Simulation summary

Compound, Symmetry, System, Functional, Remark, Result, experiment
Li2BaBi4O12 (lithium barium bismuth oxide), "R-3, #148", -, r²SCAN+rVV10, -, formation energy per atom -1.4 eV per atom, -
Mo-Re-Ir compound MoReIr2, "Pmm2, #25", -, r²SCAN with the RPA's correction, -, mean formation energy of a set of vacancies (RPA-corrected) 3.64 eV, -
Sc2WO6, P321, (10-12) surface, DFT-r2SCAN, -, surface energy 1.2 J/m², -
Mo-Rh-Al compound Mo63Rh9Al8, "P4/mmm, #123", -, DFT-r2SCAN, -, average volume per atom 15 A^3/atom, -
LiGeBO4, "I-4, #82", -, DFT-r2SCAN, -, bulk modulus K 98 GPa, -
Mg2SnO4, P4122, -, r²SCAN+rVV10, -, shear modulus μ 75 GPa; Young's modulus E 192 GPa, -
Na2AlO2 (sodium aluminum oxide), "R-3m, #166", -, DFT-r2SCAN, -, magnetization M 0.0 μ_B/atom, -
Ba2CdAs2 (barium cadmium arsenide), "Ibam, #72", -, a fit to the RPA's screening (on r²SCAN's bands), -, inverse screening radius 1.16 Å⁻¹, -
CaSnF6 (calcium tin fluoride), "R-3, #148", -, DFT-HSE06, -, theoretical bandgap energy 8.1 eV, -
Mn2Co8Ir10B, R-3m, (0001) surface, "PET-MAD, on structures that it relaxed and DFT didn't", "on (0001), O next to B, H to B and Ir", "dissociation barrier of adsorbed H2O (MLIP, on MLIP-relaxed structures) 0.56 eV; H2O dissociation TS energy from a machine-learning potential on structures it optimized -0.45 eV", -
Pb3CdS4, R-3m, -, r²SCAN+rVV10, -, bulk modulus K 66 GPa, -
CdSnO3, Pnma, -, DFT-HSE06, -, theoretical bandgap energy 2.6 eV, band gap 3.0 eV (powder)